First-principles data

Calculations on La2Zn3Si (space group Fmmm) with HISS yield a density of states N(E) averaged over approximately EF ± 0.4 eV of 0.556 states/eV per atom.
Experimentally, Cu3AsS4 (Pmn21) has a volume of 18.37 Å³/atom (diffraction). Calculations on Cu3AsS4 (space group I-42m) with PET-MAD-S 1.6 (machine-learned potential) yield a volume per atom of 18 Å³/atom.
Calculations on ScCr4C4 (space group I4/m) with SevenNet-0 (machine-learned potential) yield a lowest optical phonon frequency at Γ (imaginary shown as negative) of 146.4 cm^-1.
Calculations on SnSb3 (space group R-3m) with MS2 yield a formation energy of 0.0 eV atom⁻¹.